| Crystal | Space group | System | experimental value | Theory | Remark | Result |
|---|---|---|---|---|---|---|
| Nb2FeNiS2 | Pm | - | - | DFT-PBE | doubtful | ΔHf -0.42 eV/atom |
| CoFe | Pm-3m | +2% axial strain along [111] at fixed cross-section | - | EAM (force field) | - | energy relative to the unstrained structure 4.726 meV atom⁻¹; uniaxial stress (tension positive) 6.395 GPa |
| cadmium chloride | R-3m | biaxial ε∥ = +2%, (0001) plane | unstrained CdCl2 (R-3m): band gap = 6.4 eV (single crystal, near-normal-incidence reflectance) | HSE06@PBE | - | theoretical E_gap 4.55 eV |
| CoNiCu | Imm2 | - | - | DFT-PBE | - | net magnetic moment μ 0.75 μ_B/atom |
| chromium(III) chloride | - | two-dimensional structure | - | HSEsol | - | ionization energy 8.34 eV |
| SnO2 | P42/nmc | - | SnO2 (P42/mnm): volume = 11.92 Å³/atom (diffraction) | rigid-ion Morse (force field) | - | volume 11.8 Å^3/atom |
| Pd3Co | C2/c | - | - | PET-OMat-S (machine-learned potential) | - | ΔHf 0.03 eV/atom |
| tantalum pentoxide | Pmmn | - | - | DFT-PBEsol | without LO-TO splitting | highest-frequency Γ mode without LO–TO splitting 996 cm⁻¹ |
| ordered GaAs0.875P0.125 | P3m1 | biaxial ε∥ = -0.8%, (0001) plane | - | PET-MAD-S 1.6+D3(BJ) (machine-learned potential) | - | lowest q = 0 optical phonon frequency ν_opt (minus sign if imaginary) 30.72 cm⁻¹ |
| copper tungsten sulfide | - | two-dimensional structure, +1% in-plane uniaxial strain perpendicular to the shortest lattice vector | - | PW91+U | - | electron effective mass m* 1.24 mₑ |
| gamma-Si3N4 | Fd-3m | at 4.5 GPa | Si3N4 (cubic spinel, Fd-3m) at ambient pressure: band gap = 4.8 eV (powder, soft X-ray absorption and emission spectroscopy) | mBJ | - | theoretical direct band gap 4.863 eV |
| MnCd2Zn3O6 | P3m1 | - | - | DFT-PBE | - | net magnetic moment μ 0.40 μ_B/atom |
| Au2CuAl | P-6m2 | under 4 GPa pressure | - | DFT-r2SCAN | doubtful | mean density of states in a window of roughly ±0.2 eV centred on EF 0.206 states/eV per atom |
| lanthanum titanium trioxide | P3m1 | - | LaTiO3 (orthorhombically distorted perovskite, Pnma): ordered moment = 0.46 μB (for Ti, neutron scattering) | DFT-PBE | - | mean density of states in a window of roughly ±0.2 eV centred on EF 0.472 states/eV per atom; spin polarization around the Fermi energy 96.77 %; largest single-site spin moment (m_max) 0.867 μ_B |
| InGa4PAs4 | Cm | - | - | DFT-PBE | - | ΔHf -0.32 eV/atom |
| HfPtS4 | P2/m | biaxial ε∥ = +1.5%, (100) plane | - | LAK | - | theoretical E_gap 0.96 eV |
| K2SnBr6 | P21/c | - | formation enthalpy = -1214 kJ/mol (at 298 K, by solution calorimetry) | DFT-PBE | - | ΔHf -1.29 eV/atom |
| ThCr2Si2-type LaCo2P2 | I4/mmm | - | net moment = 0.184 μB/atom (at 2 K, from Arrott plots of the magnetisation, on a single crystal) | DFT (LDA) | - | net magnetic moment μ 0.00 μ_B/atom |
| ordered Ge0.25Si0.75O2 | C2 | biaxial ε∥ = -1.5%, (001) plane | - | rigid-ion Morse (force field) | - | volume 14.0 Å^3/atom |
| FeMnSSe | R3m | -1.2% biaxial strain in the (10-10) plane | - | DFT-PBEsol | - | mean density of states in a window of roughly ±0.2 eV centred on EF 0.505 states/eV per atom; average Fermi velocity 3.074 10⁵ m/s; spin polarization around the Fermi energy 41.95 %; largest single-site spin moment (m_max) 3.296 μ_B; energy relative to the unstrained structure 2.378 meV atom⁻¹; ⟨σ∥⟩ (tension positive) -2.194 GPa |
| OsAl2 | I4/mmm | biaxial ε∥ = -1.6%, (001) plane | unstrained OsAl2 (MoSi2 type, I4/mmm): a = 3.162, c = 8.302 Å | DFT-PBE | - | cell length a 3.133 Å; cell parameter along the c axis 8.435 Å; density ρ 9.796 g/cm^3; mean distance to the closest neighbouring atom 2.598 Å; shortest center-to-vertex distance in the Os coordination polyhedron 2.598 Å; distance from osmium to the furthest atom in its first coordination sphere 3.133 Å |
| β-lead fluoride | - | biaxial ε∥ = +3%, (111) plane | - | PET-OMAD-S (machine-learned potential) | - | energy relative to the unstrained structure 7.698 meV atom⁻¹; ⟨σ∥⟩ (tension positive) 2.461 GPa |
| ScSb3Se4Te2 | - | sheet | - | DFT-PBEsol | doubtful | EA 4.41 eV |
| PbMnTi2O6 | P4/mmm | - | - | DFT-PBEsol | - | lowest q = 0 optical phonon frequency ν_opt (minus sign if imaginary) -195.0 cm⁻¹ |